Simulation summary

Within r2SCAN meta-GGA, Al<sub>3</sub>Ir<sub>7</sub> in C2/m ((010)-plane biaxial strain: -2%) is found to have a volume of 14 Å³/atom.

Within BEEF-vdW, CsHTe in P2<sub>1</sub>/m (under an applied pressure of 2 GPa) is found to have a volume of 33 Å³/atom.

Co<sub>2</sub>CrGe in Fm-3m ((110)-plane biaxial strain: -3%) was studied in PET-OMat-S (machine-learned potential), where its volume equals 11 Å³/atom.

HfGeSi<sub>2</sub>O<sub>8</sub> in P3 ((0001)-plane biaxial strain: -0.8%) was studied in r2SCAN meta-GGA, where its volume equals 18 Å³/atom.

Within rev-vdW-DF2, Sn<sub>2</sub>InPd<sub>3</sub> in P4mm is found to have a volume of 19 Å³/atom.

Within r2SCAN meta-GGA, ordered In<sub>0.6</sub>Sc<sub>0.4</sub>N in C2/m (+1% strain applied along the [001] axis) is found to have a volume of 12 Å³/atom.

Sb2STe2 in R-3m was studied in r2SCAN+rVV10, where its volume equals 30 Å³/atom.

Within r2SCAN meta-GGA, TaGe in P2<sub>1</sub>3 is found to have a volume of 17 Å³/atom.

AlTi<sub>2</sub>CN<sub>2</sub> in I4mm (under an applied pressure of 8 GPa) was studied in DFT (PBEsol), where its volume equals 9 Å³/atom.

CsMg2Ca2As3 in Pmmm was studied in PET-MAD-S 1.6 (machine-learned potential), where its volume equals 32 Å³/atom.

AuCsO in Cmcm was studied in HSE06 hybrid DFT, where its volume equals 32 Å³/atom. In the lab, AuCsO (I4/mmm) shows a volume of 26.54 Å³/atom (diffraction).

Within DFT (PBEsol), Pb3Si3N8 in P-6 (-1.6% biaxial strain in the (0001) plane) is found to have a volume of 13 Å³/atom.